Experiment gives undoped YNbO4 (monoclinic fergusonite, C2/c) a band gap of 4.55 eV (powder, UV-vis diffuse reflectance). At the DD-RSH-CAM level, H substituting for O (4-fold site) in fergusonite YNbO4 (space group C2/c) (1 in 16) shows a computed widest gap near the Fermi level of 3.223 eV, a computed gap between filled and empty levels of 2.660 eV, a net spin moment of the cell of 1 μB and a largest spin moment on one atom of 0.724 μB.
At the LAK level, substitutional Sn on the Sb site (SnSb) (site 2 of 2) in rhombohedral B$_{5}$P$_{2}$AsSb$_{2}$ (space group R3m) (1 out of 6) (remark: doubtful) shows a net spin moment of the cell of 0.221 μB and a largest spin moment on one atom of 0.029 μB.
According to PET-MAD-S 1.6 (machine-learned potential), the (11-20) surface of Ca2Cu3 (space group P-3m1) (8.2 Å film) has a surface energy of 0.9 J/m2.
According to SCAN+rVV10, a neutral H-site vacancy (VH) in rhombohedral CsHSe (space group R3m) (simulation box of 36 atoms) has a net spin moment of the cell of 1 μB and a largest spin moment on one atom of 0.511 μB.